DFT results

Crystal  Space group  Case  Functional  Remark  Result  measured
Ba2LaTaO6  R-3, No. 148  -  r2SCAN  -  calculated largest energy gap near the Fermi level 4.220 eV; calculated E_LUMO − E_HOMO 4.220 eV  -
ordered Rb1.5Na0.5WO4  P-3m1, No. 164  -  r²SCAN+rVV10  -  calculated largest energy gap near the Fermi level 5.590 eV; calculated E_LUMO − E_HOMO 5.590 eV  -
Li2Sn2Se3  P-1  Ga substituting for Sn, 1 in 10  MS-B86bl  -  calculated largest energy gap near the Fermi level 0.206 eV; calculated E_LUMO − E_HOMO 0.000 eV  -
stannite Cu2CdSnSe4  -  germanium substituting for tin, on 1 of 4 sublattice sites  HISS+SOC  doubtful  calculated largest energy gap near the Fermi level 0.971 eV  undoped Cu2CdSnSe4 (tetragonal, I-42m): band gap 0.89 eV
rhombohedral Sb2Te3  R-3m, No. 166  copper substituting for antimony, dopant: Cu, 12.5%  HSE12  -  calculated largest energy gap near the Fermi level 0.771 eV; calculated E_LUMO − E_HOMO 0.000 eV  undoped Sb2Te3 (rhombohedral tetradymite-type, R-3m): band gap 0.26 eV (4.2 K, tunnelling spectroscopy)
Sr2H3B5O11  C2, No. 5  neutral boron vacancy (site 1 of 3), calculated in a cell of 42 atoms  r²SCAN+D3(BJ)  -  calculated largest energy gap near the Fermi level 4.059 eV; calculated E_LUMO − E_HOMO 0.697 eV  -
Cs3Rb2AuBi2  R-3m  -  r2SCAN  -  calculated largest energy gap near the Fermi level 0.880 eV; calculated E_LUMO − E_HOMO 0.880 eV  -
ordered In0.5Ga0.5As0.5Sb0.5  P3m1, No. 156  -  r²SCANh  -  calculated largest energy gap near the Fermi level 0.688 eV; calculated E_LUMO − E_HOMO 0.688 eV  -
HgGa4As4Se  R3m, No. 160  sulfur substituting for selenium, on 1 of 4 sublattice sites  PBE0  -  calculated largest energy gap near the Fermi level 1.633 eV; calculated E_LUMO − E_HOMO 1.633 eV  -
CaY2Se4  P2/m, No. 10  -  HSE06  -  calculated largest energy gap near the Fermi level 2.014 eV; calculated E_LUMO − E_HOMO 2.014 eV  -
Cs3ReO4  I-42m, No. 121  rubidium substituting for cesium (site 1 of 2), on 1 of 12 sublattice sites  r2SCAN  -  calculated largest energy gap near the Fermi level 2.153 eV; calculated E_LUMO − E_HOMO 2.153 eV  -
ordered CuAlS1.5Te0.5  C2, No. 5  iodine substituting for sulfur (site 1 of 2), on 1 of 12 sublattice sites  mBEEF  -  calculated largest energy gap near the Fermi level 0.730 eV; calculated E_LUMO − E_HOMO 0.000 eV  -
LuScTa2O8  P2, No. 3  neutral tantalum vacancy (site 1 of 2), calculated in a cell of 24 atoms  r²SCAN0  -  calculated largest energy gap near the Fermi level 3.187 eV; calculated E_LUMO − E_HOMO 1.712 eV; total spin magnetic moment of the cell 1 μB; largest on-site spin moment 0.239 μB  -
GeS  -  sheet  HSE06  -  calculated largest energy gap near the Fermi level 3.276 eV; calculated E_LUMO − E_HOMO 3.276 eV  -
Nb2GeO6  Cc, No. 9  tantalum substituting for niobium (site 2 of 2), on 1 of 8 sublattice sites  PBEsol  doubtful: the cell isn't fully relaxed  calculated largest energy gap near the Fermi level 1.916 eV; calculated E_LUMO − E_HOMO 1.916 eV  -
Zr3GeO8  I-42m  Ti substituting for Zr (8-fold site), 1 in 12  LDA  -  calculated largest energy gap near the Fermi level 2.275 eV; calculated E_LUMO − E_HOMO 2.275 eV  -